SnCuSr [P6<sub>3</sub>/mmc]
functional: HISS+SOC
electronic density of states near the Fermi level (within about 0.2 eV): 0.506 states/eV per atom

Ti<sub>4</sub>Bi<sub>2</sub>NaCsO<sub>12</sub> [Amm2], -0.5% biaxial strain in the (001) plane
functional: HSE06 hybrid DFT
unit cell dimension a: 7.574 Å
b-axis lattice constant: 7.500 Å
c-axis lattice parameter: 9.910 Å
ρ: 5.648 g/cm3
average distance from each atom to its closest neighbor: 1.958 Å
shortest Na–neighbor distance in the first coordination shell: 2.453 Å

Ti<sub>3</sub>GeO [Pm-3m], on the lattice of Ti3PbO
functional: SevenNet-0 (machine-learned potential)
G<sub>VRH</sub>: 33.46 GPa
E<sub>VRH</sub>: 89.85 GPa
c<sub>11</sub>: 138.0 GPa
c<sub>12</sub>: 73.84 GPa
c<sub>44</sub>: 34.42 GPa
polycrystalline Poisson's ratio ν (Hill average): 0.343

GaLa<sub>3</sub> [P4/mmm]
functional: DFT-LDA
compression modulus: 39 GPa

Ti<sub>2</sub>CaSrO<sub>6</sub> [I-42m], on the lattice of SrCaHf2O6
functional: DFT (PBEsol)
remark: doubtful
hole effective mass m<sub>h</sub>* harmonically averaged over directions: 1.777 m0

C<sub>10</sub>H<sub>4</sub>Br<sub>4</sub>N<sub>2</sub> [Cc], at 4 GPa
functional: r2SCAN-L
theoretical lowest direct band-gap energy E<sub>dir</sub>: 3.060 eV

C<sub>6</sub>H<sub>8</sub>Al<sub>2</sub>O<sub>4</sub> [P-1], +1% uniaxial strain along [001]
functional: HSE06+D3(BJ)
theoretical E<sub>gap</sub>: 3.72 eV

stannite-type CuMn2InSe4 [I-42m]
functional: r2SCAN+rVV10
theoretical E<sub>gap</sub>: 1.16 eV

Mg<sub>3</sub>Hg<sub>2</sub>SSe<sub>4</sub> [R3m]
functional: HSE06 hybrid DFT
theoretical E<sub>gap</sub>: 1.06 eV

Pu2C3-type diyttrium tricarbide, at 8 GPa
functional: vdW-DF3-opt1
electronic density of states near the Fermi level (within about 0.4 eV): 0.349 states/eV per atom

ordered LaP<sub>0.5</sub>As<sub>0.5</sub> [P4/mmm]
functional: r2SCAN meta-GGA
unit cell dimension a: 4.337 Å
c-axis lattice parameter: 6.133 Å
ρ: 5.524 g/cm3
average distance from each atom to its closest neighbor: 3.066 Å

C2H2N4O12 [P21/c], +1.2% biaxial strain in the (010) plane
functional: DD-RSH-CAM
theoretical E<sub>gap</sub>: 9.50 eV

SnCdSeTe, sheet
functional: MS2
remark: doubtful
ionization energy: 4.79 eV

FeCaSrBaO<sub>6</sub> [F-43m]
functional: DFT-LDA
remark: doubtful: the smearing may have much effect on the result
magnetic moment: 0.39 μ_B/atom

D019 InNi<sub>3</sub>
functional: AM05
ΔH<sub>f</sub>: -0.10 eV/atom
experiment: formation enthalpy = -47.1 kJ/mol (at 298 K)

Co<sub>2</sub>MnCrZr<sub>2</sub> [Cmcm]
functional: DFT (PBEsol)
remark: doubtful
d<sub>max</sub> from Cr to its first coordination shell: 2.444 Å

Ga<sub>2</sub>In<sub>2</sub>STe<sub>5</sub> [Cm], +4.5% biaxial strain in the (100) plane
functional: PET-OMAD-S (machine-learned potential)
elastic strain energy: 20.71 meV/atom
avg. in-plane stress (+ = tension): 2.132 GPa

mercury(II) telluride [P6<sub>3</sub>/mmc], at 2 GPa
functional: DFT (PBEsol)
electronic density of states near the Fermi level (within about 0.2 eV): 0.498 states/eV per atom
avg. Fermi velocity v<sub>F</sub>: 3.801 10⁵ m/s

Ca<sub>2</sub>SiSe<sub>4</sub> [P2<sub>1</sub>/m]
functional: HSE06 hybrid DFT
theoretical lowest direct band-gap energy E<sub>dir</sub>: 3.002 eV

Ga<sub>4</sub>Ag<sub>2</sub>YCa [Amm2], -1.5% uniaxial strain along [100]
functional: LAK
electronic density of states near the Fermi level (within about 0.2 eV): 0.283 states/eV per atom

Zr2RhNiCu2In2 [P-4m2]
functional: r2SCAN+rVV10
electronic density of states near the Fermi level (within about 0.2 eV): 0.596 states/eV per atom

Zn<sub>5</sub>CdMgO<sub>7</sub> [R3m]
functional: DFT (PBEsol)
cell volume per atom: 12.4 Å3/atom

tungsten diarsenide [Pa-3]
functional: OFR2
theoretical E<sub>gap</sub>: 0.00 eV

Sn<sub>2</sub>Cu [Fm-3m]
functional: rSCAN
remark: doubtful
electronic density of states near the Fermi level (within about 0.2 eV): 0.452 states/eV per atom
avg. Fermi velocity v<sub>F</sub>: 11.48 10⁵ m/s

Al3P2As [P3m1]
functional: r2SCAN+D3(BJ)
m<sub>e</sub>*: 0.32 m0

ZrHf<sub>2</sub>SiO<sub>8</sub> [P-42m]
functional: DFT (PBEsol)
cell volume per atom: 10.4 Å3/atom

Hg<sub>2</sub>SnPb<sub>3</sub>Te<sub>6</sub> [Cmmm]
functional: r2SCAN meta-GGA
electronic density of states near the Fermi level (within about 0.4 eV): 0.305 states/eV per atom

Hf4Zn2Sn5 [P2/m]
functional: DFT-LDA
electronic density of states near the Fermi level (within about 0.4 eV): 0.581 states/eV per atom

vacancy-ordered double perovskite potassium hexabromostannate(IV) [Fm-3m]
functional: r2SCAN meta-GGA
remark: doubtful
hole effective mass m<sub>h</sub>* harmonically averaged over directions: 1.132 m0

Pd<sub>6</sub>FeHf [P4/mmm]
functional: HSE06 hybrid DFT
theoretical E<sub>gap</sub>: 0.00 eV

elemental silicon [C2/m], +1.2% biaxial strain in the (010) plane
functional: rSCAN
hole effective mass m<sub>h</sub>* harmonically averaged over directions: 0.242 m0
experiment: unstrained Si (phase not stated): hole mass = 0.16 m_e (lowest hole mass)

vanadium(II) selenide [P6<sub>3</sub>/mmc], +1.2% biaxial strain in the (10-10) plane
functional: DFT-LDA
remark: not the ground state
magnetic moment: 1.33 μ_B/atom